First-principles data

| Formula | Symmetry | Case | Functional | Remark | Result | measured |
|---|---|---|---|---|---|---|
| MgTe | F-43m | Br substituting for Te, 1 in 27 | DFT (r2SCAN) | - | theoretical largest gap near EF 2.822 eV; theoretical E_LUMO − E_HOMO 0.000 eV | undoped MgTe (F-43m): band gap = 3.6 eV |
| In2Al5Sb7 | I-4m2 | Sn substituting for Al (site 3 of 3), 1 in 10 | DFT (LDA) | - | theoretical largest gap near EF 0.264 eV; theoretical E_LUMO − E_HOMO 0.000 eV | - |
| PbGe2Br6 | - | neutral Br vacancy (next to 2 Ge and 1 Pb) in a sheet, calculated in a cell of 27 atoms | HISS | - | theoretical largest gap near EF 1.895 eV; maximum site-projected spin moment 0.183 μB | - |
| MgCdSn4O6 | Cm | neutral O vacancy (next to 1 Mg and 3 Sn), 36-atom cell | DD-PBE0 | - | theoretical largest gap near EF 1.496 eV; theoretical E_LUMO − E_HOMO 1.496 eV | - |
| TlGeVCl6 | P312, #149 | - | LC-ωPBE | doubtful: the run may have ended in a false, metastable or unconverged electronic or spin state | theoretical largest gap near EF 4.426 eV; theoretical E_LUMO − E_HOMO 4.426 eV; maximum site-projected spin moment 2.393 μB | - |
| ordered MoS1.25Se0.25Te0.5 | Pm, #6 | neutral S vacancy (site 2 of 5), calculated in a cell of 24 atoms | HISS | - | theoretical largest gap near EF 0.370 eV; theoretical E_LUMO − E_HOMO 0.370 eV | - |
| InGa5S6 | P3m1, #156 | - | DSH | - | theoretical largest gap near EF 2.549 eV; theoretical E_LUMO − E_HOMO 2.549 eV | - |
| RbMgSbBr6 | P312, #149 | substitutional Cl on the Br site, Cl doping level: 16.7% | hybrid DFT (HSE06) | - | theoretical largest gap near EF 3.857 eV; theoretical E_LUMO − E_HOMO 3.857 eV | - |
| ordered In0.5Al0.5P0.75As0.25 | Cm, #8 | substitutional Se on the As site, substitution level 1/4 | hybrid DFT (HSE06) | - | theoretical largest gap near EF 1.885 eV; theoretical E_LUMO − E_HOMO 0.000 eV | - |
| ScSbSe2Te | - | neutral Te vacancy (next to 3 Sb) in a sheet, calculated in a cell of 30 atoms | hybrid DFT (HSE06) | - | theoretical largest gap near EF 0.668 eV; theoretical E_LUMO − E_HOMO 0.668 eV | - |
| lead diselenide | Pnnm, #58 | neutral Se vacancy, calculated in a cell of 24 atoms | TM | - | theoretical largest gap near EF 0.614 eV; theoretical E_LUMO − E_HOMO 0.614 eV | - |
| ordered In1.5Ga0.5O3 | R-3, #148 | substitutional Si on the Ga site (site 1 of 2), substitution level 1/4 | hybrid DFT (HSE06) | - | theoretical largest gap near EF 2.730 eV; theoretical E_LUMO − E_HOMO 0.000 eV | - |
| coesite (silica) | - | - | sX-LDA | - | theoretical largest gap near EF 7.357 eV; theoretical E_LUMO − E_HOMO 7.357 eV | SiO2 (amorphous, fused silica): band gap = 8.9 eV |
| triclinic bismuth tantalate | - | substitutional Ru on the Bi site (site 2 of 2), substitution level 1/4 | DD-RSH-CAM | - | theoretical largest gap near EF 3.604 eV; theoretical E_LUMO − E_HOMO 3.604 eV; total magnetic moment per cell 3 μB; maximum site-projected spin moment 2.040 μB | undoped BiTaO4 (P-1): band gap = 3.06 eV (powder, UV-vis diffuse reflectance) |
| BaSn3S4 | Pm, #6 | - | hybrid DFT (HSE06) | - | theoretical largest gap near EF 1.311 eV; theoretical E_LUMO − E_HOMO 1.311 eV | - |
| beryllium diphosphide | C2/c, #15 | substitutional Ir on the P site (site 1 of 5), substitution level 1/16 | DFT (LDA) | - | theoretical largest gap near EF 0.633 eV; theoretical E_LUMO − E_HOMO 0.633 eV | - |